Simulation summary

Task: estimate the rev-vdW-DF2 result for substitutional P at the Al site 4.3 Å below the Al/Rh-terminated RhAl(110) surface (remark: this method missed its lab check on pure metals).
Answer: ΔE for host + PH3(g) → host with P in place of one Al + 3/2 H2(g) + Al(s) 1.76 eV

Task: estimate the HSE06 on r2SCAN geometries result for the 24 Zn atoms in amorphous InGaZnO4 (cooled at 3 K/ps) (defect-free, quenched sample 2) (remark: such values missed their lab check; a learned potential made the glass).
Answer: average absolute nuclear quadrupole coupling constant C_Q of ⁶⁷Zn across all sites 21.3 MHz, site-averaged magnitude of the ⁶⁷Zn NMR quadrupolar coupling C_Q (20 sites with 4 O in the first coordination shell) 20.8 MHz and site-averaged magnitude of the ⁶⁷Zn NMR quadrupolar coupling C_Q (4 sites with 5 O in the first coordination shell) 24.2 MHz

Q: What does ωB97M-V//ωB97X-D3(BJ) give for the gas-phase formation of Nb(CH3O)4Cl and SiH2ClOCH3 from Nb(CH3O)5 and SiH2Cl2 via ligand exchange (remark: not checked against measurements)?
A: The ΔHr(T = 298 K) is -49.5 kJ mol⁻¹, the free enthalpy of reaction ΔrG at 100 °C and 1 bar is -51.1 kJ mol⁻¹, the free enthalpy of reaction ΔrG at 200 °C and 1 bar is -51.4 kJ mol⁻¹, the free enthalpy of reaction ΔrG at 300 °C and 1 bar is -51.8 kJ mol⁻¹ and the free enthalpy of reaction ΔrG at 400 °C and 1 bar is -52.1 kJ mol⁻¹.

Q: What does r2SCAN+rVV10 give for CF2(ads) on bare monoclinic-phase ZrO2(-111) (coverage 0.75 per nm², intact) (remark: not checked against measurements; partly dissociated, with a bond stretched by over 18%; at best metastable, as a reacted form is lower in r2SCAN+rVV10; a bond of the surface opens)?
A: The adsorbate binding energy Eb (more negative = stronger binding) is -2.13 eV.

Q: What does ωB97M-V without VV10//ωB97X-D3(BJ) give for gaseous Pt(MeCp)Me3 (name: trimethyl(methylcyclopentadienyl)platinum) (remark: not checked against measurements)?
A: The mean static electronic polarizability volume α′ is 21.7 Å3.

Task: estimate the r2SCAN-D4//PBE0-D3(BJ) result for the gas-phase reaction Rh(EtCp)(CO)2 + NH3 → Rh(NH2)(CO)2 + EtCpH (remark: not checked against measurements; the saddle lies below the separated products; the barrier from the reactants' complex may be much higher).
Answer: enthalpy of activation at 298 K (one step, relative to separated reactants) 105.3 kJ mol⁻¹

Task: estimate the transition-state theory on r2SCAN+rVV10 result for the reaction MoCl5 → MoCl4* + Cl* at a full inhibitor layer of butylphosphonic acid (bound by BuPO3H2 → PC4H10O3* + ½ H2; 5.9 per nm²) on bare Mo(110) surface (1.54 nm² cell, gas at 10 Pa) (remark: not checked against measurements; each molecule is taken to wait as the bound ion; from a constrained structure, not a true saddle; the adsorbed precursor is ionized, so this holds only at about one per cell; with estimated vibrations).
Answer: log10 of the pre-exponential factor for the reaction from the adsorbed state in s⁻¹ at 400 °C 12.0 and log10[k(400 °C)/s⁻¹] for the adsorbed precursor state reacting -44.4

Task: estimate the RPBE result for the lanthanum palladium silicide LaPd2Si2 (I4/mmm) (remark: not checked against measurements).
Answer: total EPC strength λ 0.392, λtr (∥ a) 0.469, transport electron-phonon coupling constant λtr along c 0.369 and Allen-Dynes logarithmic average phonon frequency 14.6 meV

Task: estimate the r2SCAN result for wurtzite AlN with B on 20.8% of the cation sites (stress-free, one quasi-random Al38B10N48 cell, uniform polarization reversal through the layered hexagonal structure) (remark: not checked against measurements).
Answer: transition-state energy for polarization switching, relative to the initial polar state 319.7 meV per formula unit and ΔE(reversed − initial), same dopant site occupancy 0.9 meV per formula unit

Task: estimate the scalar-relativistic CCSD(T) result for a single gas-phase pair of neutral Mg and Se atoms (lowest electronic state found, head-on collision, by centre-of-mass energy) (remark: not checked against measurements).
Answer: distance of closest approach at 1 eV 1.782 Å, distance of closest approach at 3 eV 1.678 Å, distance of closest approach at 10 eV 1.476 Å, distance of closest approach at 30 eV 1.210 Å, distance of closest approach at 100 eV 0.910 Å and distance of closest approach at 300 eV 0.689 Å

Task: estimate the HSE06 on r2SCAN geometries result for B on Ga's site at the threading mixed (a+c) dislocation in GaN (P63mc) (Burgers vector 1/3⟨11-23⟩, line along [0001], glide plane (1-100), lowest core structure found, one defect per 10.4 Å of line) (remark: the same calculation in r2SCAN missed its lab check in Si; may not be converged with the cell's size; the clean core glided as it trapped holes).
Answer: Eb to the dislocation (Eb > 0 attractive), EF − E_VBM = 1 eV 2.61 eV and Eb to the dislocation (Eb > 0 attractive), EF − E_VBM = 2.79 eV 2.61 eV

Task: estimate the ωB97X-D3(BJ) result for gaseous MoMeF⁺ (quartet, cation of: fluoro(methyl)molybdenum).
Answer: E_ZPE 0.986 eV, harmonic frequency of the softest vibrational mode 151 cm⁻¹ and highest ν_harm 3130 cm⁻¹

Task: estimate the PW6B95-D3(BJ)//ωB97X-D3(BJ) result for the gas-phase reaction Al(CH3)3 + Si(OOH)(OSiH3)3 → Al(OOSi(OSiH3)3)(CH3)2 + CH4 (second reactant: a molecular model of a hydroperoxide; surface modeled: silica) (remark: not checked against measurements; the new group bends back onto the metal, which a surface may not allow).
Answer: ΔHr(T = 298 K) -201.5 kJ mol⁻¹

Q: What does B2GP-PLYP-D3(BJ)//ωB97X-D3(BJ) give for the RhH(OAc)⁺ + OAc + 2e⁻ channel in electron ionization of gas-phase RhH(OAc)2 (remark: not checked against measurements)?
A: The thermochemical reaction threshold ΔE(0 K) is 11.98 eV.

Q: What does ωB97M-V//r2SCAN+rVV10 give for the ligand transfer F* + SiCl(CH3)3 → Cl* + SiF(CH3)3, which hands Cl to a top Zr atom (originally bonded to 6 F) on (100) face of β-ZrF4 (1.54 nm² cell) (remark: r2SCAN+rVV10 missed its lab check on barriers; a lower path may exist)?
A: The E(TS) − E(adsorbed state) is 1.02 eV, the apparent activation barrier relative to the separated reactants is -0.06 eV, the reverse barrier height referenced to the adsorbed products is 0.97 eV and the effective barrier including desorption, defined as the largest rise from any state to a later state is 1.02 eV.

Task: estimate the HSE06 result for an Au-for-Ga substitution in gallium phosphide GaP (net spin 3 μB at charge +1 and 2 μB at charge 0) (remark: the spin is unsure).
Answer: (+1/0) charge transition level above the VBM 0.07 eV and (+1/0) charge transition level below the CBM 2.19 eV

Q: What does ωB97X-D3(BJ) give for the gas-phase abstraction Ru(chd)(CO)3 + OH → Ru(cyclo[CH2CHCHCHCHCH])(CO)3 + H2O (chd: 1,3-cyclohexadiene)?
A: The activation entropy at 298 K and 1 bar relative to the separated reactants on the doublet surface is -129.8 J/(mol K) and the ΔE_ZPE (doublet TS minus separated reactants) is -3.1 kJ mol⁻¹.

Task: estimate the r2SCAN result for the SnS-type SnSe monolayer (at +4% strain along the zigzag axis with the other axis held, uniform polarization reversal at fixed lattice) (remark: not checked against measurements).
Answer: energy barrier ΔE for ferroelectric switching 107.20 meV per 4-atom cell

Task: estimate the r2SCAN+rVV10 result for polar orthorhombic (Pca21) HfO2 with Zn on 9.38% of the cation sites and compensating vacancies on 4.69% of the O sites (stress-free, one quasi-random Hf29Zn3O61 cell).
Answer: average low-frequency dielectric constant at constant strain 21.9, long-axis (a) static dielectric constant, strain-clamped 19.1, static dielectric tensor component ε22 at constant strain 22.8 and static dielectric constant along the polar c axis at fixed strain 23.7

Q: What does vdW-DF2 give for HBr on the clean Ti-terminated TiN(111) surface (coverage 1.08 per nm², reacted: split into Br (on Ti) and H (on Ti), 1 Br-H bond opened) (remark: the same calculation in r2SCAN+rVV10 missed its lab check; other products may be lower)?
A: The energy change on reactive adsorption of the gas-phase molecule (negative if exothermic) is -4.31 eV.

Task: estimate the r2SCAN result for a freestanding NW (wire axis ∥ [100], D = 1.3 nm) of Al-Sc compound Al3Sc (Pm-3m) (32 atoms per repeat, as Al24Sc8).
Answer: Fermi-level DOS per atom 0.301 states/(eV atom)

Q: What does ωB97M-V//ωB97X-D3(BJ) give for the unimolecular decomposition of the free Si2H5Cl cation to H + SiH3SiHCl⁺ (parent molecule: chlorodisilane) (remark: not checked against measurements)?
A: The dissociation energy at 0 K is 1.49 eV.

Task: estimate the RPBE//r2SCAN+rVV10 result for the etch step (*Si)2(*SiCl)Si• + SF4(g) → (*Si)2(*SiCl)SiF + SF3(g) (the dangling bond taking F from SF4) on (2×1)-reconstructed Si(100) carrying one Cl on every dimer atom (1.18 nm² cell) (remark: r2SCAN+rVV10 missed its lab check on barriers; semilocal DFT tends to lower or remove radicals' barriers).
Answer: E(TS) − E(adsorbed state) -0.15 eV, apparent activation barrier relative to the separated reactants 0.42 eV, reverse barrier height referenced to the adsorbed products 2.01 eV and effective barrier including desorption, defined as the largest rise from any state to a later state 0.57 eV

Task: estimate the HSE06 ΔSCF on r2SCAN+rVV10 geometries result for a C atom (bonded to 3 H and Al) of intact adsorbed AlMe3 on hydroxylated monoclinic HfO2(-111) surface (2.3 terminal OH/nm², 2.3 bridging OH/nm²) (coverage 0.76 per nm²) (remark: its lab check passed, but had no case like this).
Answer: C 1s binding energy (referenced to the vacuum level of the adsorbate-free surface, calibrated to one measured line) 287.75 eV

Task: estimate the PBEsol ΔSCF on HSE06 geometries result for a Zr atom (bonded to 6 O at 2.01 to 2.29 Å; 2.2 Å from the defect's centre; 3.7 Å into the orthorhombic Hf0.5Zr0.5O2 from the interface) at an O vacancy (charge +1; spin moment 1 μB; 3.0 Å into the orthorhombic Hf0.5Zr0.5O2 from the interface) in a stack of orthorhombic Hf0.5Zr0.5O2(100) on amorphous SiO2 (remark: atoms' shifts narrowly missed their lab check; one small model of the interface; the alloy is an ordered stand-in).
Answer: initial-state contribution to the Zr 3d core-level shift relative to the same atom without the defect 0.07 eV

Task: estimate the r2SCAN+rVV10 result for (diisopropylamino)silane adsorbed on a full inhibitor layer of aniline (bound by aniline → C6H6N* + ½ H2; 2.0 per nm²), less one molecule per cell, on bare W(110) surface (1.48 nm² cell).
Answer: d_min(Si_molecule–W_surface) 2.49 Å, height of the precursor's Si relative to the undisturbed layer's topmost non-H atom -0.5 Å and Q_Bader(adsorbate) -0.79 e

Q: What does RPBE//r2SCAN+rVV10 give for the reaction PH3(g) → PH2* + H* (dissociative adsorption; PH2 goes to the Ge atom and H to the P atom) at the two atoms of one dimer (bare Ge and bare P) on clean Ge(001)-(2×1) surface (2.56 nm² cell) (remark: not checked against measurements; the adsorbed state is at another site)?
A: The E_ads before reaction (negative = bound) is -0.53 eV.

Q: What does r2SCAN+rVV10 give for the reaction O-H* + Ru(chd)(CO)3 → O-Ru(CO)3(chd·H)* (Ru(chd)(CO)3 = tricarbonyl(1,3-cyclohexadiene)ruthenium) on Cu2O(100) with 5.6 bridging OH/nm² (model of native copper oxide) (1.43 nm² cell)?
A: The Bader partial charge on the reacting O atom in the transition-state structure is -1.08 e, the Bader partial charge on the reacting H atom in the transition-state structure is 0.26 e, the Bader partial charge on the reacting Ru atom in the transition-state structure is 0.95 e and the Bader partial charge on the reacting C atom in the transition-state structure is -0.16 e.

Q: What does rev-vdW-DF2 give for the nickel phosphide Ni5P4 (P6_3mc)?
A: The cell volume per atom is 12.1 A^3/atom.
Experimentally, it has a volume of 12.20 Å³/atom (293 K, diffraction).

Task: estimate the r2SCAN+rVV10 result for the reaction O-WCl4* + AlHMe2 → O-WHCl3* + AlMe2Cl (ligand swap with a co-reactant; following O-H* + WCl5 → O-WCl4* + HCl; the grafted W is bonded to one O and one OH of the surface) on OH-terminated α-cristobalite SiO2(101), 4.9 single SiOH/nm² (1.63 nm² cell) (remark: not checked against measurements).
Answer: E_ads before reaction (negative = bound) -1.69 eV, overall reaction energy, from separated reactants to separated products -0.66 eV, reaction energy at the most stable site found, from separated reactants to separated products -0.72 eV, energy of the adsorbed products relative to the separated reactants, before desorption -1.81 eV and desorption energy of the gaseous product 1.15 eV

Q: What does DD-r2SCAN give for H at an interstitial site in zincblende ZnS (in its lowest form at each charge) (remark: not checked against measurements)?
A: The lowest diagonal component of the elastic dipole tensor in its principal axes, for charge state +1 and a Fermi level at the valence band edge (positive if it swells the crystal) is 5.9 eV, the elastic dipole tensor, middle principal component, q = +1, EF at VBM, positive if the defect expands the lattice is 5.9 eV and the maximum eigenvalue of the elastic dipole tensor Pij for q = +1 and EF = E_VBM (positive = expansive) is 8.9 eV.

Task: estimate the PBEsol (partly with r2SCAN force constants) + T-matrix and Boltzmann transport result for a Ga-for-C substitution in 4H-SiC (4H polytype, hexagonal (h) C site, charge +2, 3 unpaired electrons, no free-carrier scattering, 1e20 defects/cm³, averaged over directions) (remark: the same calculation in r2SCAN missed its lab check on dopants that give free carriers; leaves out scattering by the defect's spin or reorientation; from a small supercell, whose images affect the defect strongly).
Answer: lattice thermal conductivity κL at 300 K in the mass-only approximation for defect scattering 198 W/(m·K)